Simulation summary

Calculations on the K₂GeSe₃ (101) surface (P1̄) with r2SCAN+rVV10 yield a χ (semilocal DFT) of 2.86 eV and an ionisation potential from a semi-local functional of 4.95 eV.
With r²SCAN, we obtain for CuUSb₂ (P2₁/m) (remark: the magnetic order is undecided) a magnetization M of 0.66 μB/atom.
Calculations on orthorhombic CaTiO3 (Pnma) with derived from HSE06, and from the study of doping limits (r2SCAN, against HSE06's band edges) yield a Fermi energy range ΔEF between the two doping limits of 3.66 eV.
With r²SCAN, we obtain for interstitial Cu (Cuᵢ) in Gd₂SrO₄ (Pnma) a binding energy of a single interstitial Cu atom of -4.56 eV, an effective volume of one added copper atom of 20.8 Å³ and a Cu-induced change in net cell magnetic moment (one atom added) of 1 Bohr magnetons.
With r²SCAN, we obtain for Bi₃Ba₇O₂ (I4/mmm) a shear modulus G of 17 GPa and a Young's modulus of 44 GPa.
With HSE06, we obtain for CaSnO3 (Pnma) a magnetization M of 0.00 μB/atom.
With DD-r2SCANH with spin-orbit coupling, we obtain for SrBi4O8 (P-1) an energy by which the lowest direct gap exceeds the band gap with the DD-r2SCANH functional of 0.12 eV.
With HSE06, we obtain for BiRbTe₂ (R3̄m) a calculated Eg of 1.55 eV.
With r2SCAN+rVV10, we obtain for SnBaSb₂ (I4/mcm) an atomic volume of 33.5 Å³/atom.
With r²SCAN, we obtain for Ru₂TbGe₂ (I4/mmm) a bulk modulus of 148 GPa.
With r²SCAN, we obtain for orthorhombic ZnGeN2 (Pna21) an effective mass of electrons of 0.21 m_e.
Calculations on Ti3W(PO4)6 (R3) with r²SCAN yield an atomic volume of 13.5 Å³/atom.
With PBEsol, we obtain for orthorhombic Cr₃C₂ an atomic volume of 8.5 Å³/atom. When it is measured, the volume is 8.98 Å³/atom (diffraction).
With r²SCAN, we obtain for MgTeO₄ (P2/c) a ρ of 5.43 g/cm^3, an energy above the convex hull of competing phases of -54 meV atom⁻¹ and a cohesion energy of 4.33 eV atom⁻¹.
With r2SCAN+U, we obtain for Ni₂Li₃SbO₆ (C2/m) an E_f of -1.84 eV atom⁻¹.
Calculations on Y2WO6 (P2/c) with r²SCAN yield a ρ of 6.79 g/cm^3, an energy above the convex hull of competing phases of -52 meV atom⁻¹ and a cohesion energy of 7.02 eV atom⁻¹. Measurements on Y2WO6 (P21/m) find a density of 6630 kg/m³.